Formula & Space group & System & Functional & Remark & Maximum zone-center phonon frequency (no LO-TO splitting) [cm-1] & measured \\
\hline
K₂TaVO₆ & Fm3̄m, #225 & - & MACE-MPA-0 (machine-learned potential) & without LO-TO splitting & 825 & - \\
D022 TaAl₃ & I4/mmm, #139 & +2% uniaxial strain along [001] & PBE & without LO-TO splitting & 350 & - \\
zinc-blende InP & F4̄3m, #216 & +2.4% uniaxial strain along [001] & rSCAN & without LO-TO splitting & 296 & InP (F-43m): highest zone-centre phonon 304 cm⁻¹ (at room temperature, by Raman scattering, on a single crystal) \\
Fe₂Pt₃Ni₃ & Pmmm, #47 & - & EAM (force field) & without LO-TO splitting & 265 & - \\
TaN & F4̄3m, #216 & on the lattice of HfN & PBE & without LO-TO splitting & 251 & - \\
InS & C2/m, #12 & -1% biaxial strain in the (001) plane & revPBE+D3(BJ) & without LO-TO splitting & 302 & unstrained InS (Pnnm): highest zone-centre phonon 317.6 cm⁻¹ (single crystal, 300 K, Raman scattering) \\
chalcopyrite ZnSnAs₂ & I4̄2d, #122 & at 1.5 GPa & PET-OMat-S (machine-learned potential) & without LO-TO splitting & 236 & - \\
FeCoPtNi & Pmmm, #47 & - & PET-OMat-S (machine-learned potential) & without LO-TO splitting & 239 & - \\
AlBN₂ & Cm, #8 & +1% biaxial strain in the (001) plane & PBE & without LO-TO splitting & 1110 & - \\
B2 AuZn & Pm3̄m, #221 & - & PBEsol & without LO-TO splitting & 142 & - \\
BiSbSe3 & - & sheet & PBE+D3(BJ) & without LO-TO splitting & 202 & - \\
ordered Sn₀.₅Si₀.₅O₂ & Cmmm, #65 & +1% uniaxial strain along [001] & PBE & without LO-TO splitting & 799 & - \\
Al₄Ta₃C₆ & R3̄m, #166 & - & PET-OMAD-S (machine-learned potential) & without LO-TO splitting & 806 & - \\
In2PAs & P-4m2 & +0.75% biaxial strain in the (001) plane & GFN1-xTB (tight binding) & without LO-TO splitting & 325 & - \\
GaP & F4̄3m, #216 & on the lattice of GaAs & MACE-MPA-0 (machine-learned potential) & without LO-TO splitting & 285 & unstrained GaP (F-43m): highest zone-centre phonon 364.8 cm⁻¹ (far-infrared ellipsometry) \\
BaCdBiF & P4/nmm, #129 & +2% uniaxial strain along [001] & r²SCAN & without LO-TO splitting & 213 & - \\
La3FeAl2O9 & P4/mmm & - & CHGNet 0.3.0 (machine-learned potential) & without LO-TO splitting & 666 & - \\
antiferrodistortive SrTiO₃ & - & -1% biaxial strain in the (001) plane & PBE & without LO-TO splitting & 803 & unstrained SrTiO3 (cubic perovskite, Pm-3m): highest zone-centre phonon 546 cm⁻¹ (earlier experimental reports) \\
NiAs-type MoN & - & - & PBE & without LO-TO splitting & 553 & - \\
CdCl₂ & R3̄m, #166 & -1.5% uniaxial strain along [1-100] & PBE+D3(BJ) & without LO-TO splitting & 226 & - \\
B1 PbS & - & +0.5% biaxial strain in the (001) plane & LDA & without LO-TO splitting & 59 & unstrained PbS (Fm-3m): highest zone-centre phonon 65.04 cm⁻¹ (300 K, zone-centre TO phonon) \\
rock-salt NaCl & Fm3̄m, #225 & +1.5% uniaxial strain along [111] & PBEsol & without LO-TO splitting & 171 & NaCl (Fm-3m): highest zone-centre phonon 164 cm⁻¹ (film, far-infrared transmission) \\
Ti₂RuNiSi₂ & R3̄m, #166 & - & PET-OMat-S (machine-learned potential) & without LO-TO splitting & 315 & - \\
ZrBeSi & P6₃/mmc, #194 & -3% biaxial strain in the (11-20) plane & PBEsol & without LO-TO splitting & 726 & - \\
normal spinel Mg₂SnO₄ & - & - & PBEsol & without LO-TO splitting & 699 & - \\
antiperovskite Sc3InN & Pm-3m & -4.5% biaxial strain in the (001) plane, other dimensions held & PBEsol & without LO-TO splitting & 621 & - \\
Nb6SiAs & Pm-3 & - & MACE-MPA-0 (machine-learned potential) & without LO-TO splitting & 264 & - \\
L12 TiPd₃ & - & - & PBE & without LO-TO splitting & 203 & - \\
RuNbO₄ & Cmmm, #65 & - & PET-OMat-S (machine-learned potential) & without LO-TO splitting & 644 & - \\
cubic K3Sb & Fm-3m & at 4 GPa & PET-OMAD-S (machine-learned potential) & without LO-TO splitting & 147 & - \\
Li₂BaI₄ & P4̄2m, #111 & - & PET-OMAD-S (machine-learned potential) & without LO-TO splitting & 296 & - \\
CuPt-ordered GaP₀.₅As₀.₅ & R3m, #160 & - & MACE-MPA-0 (machine-learned potential) & without LO-TO splitting & 335 & - \\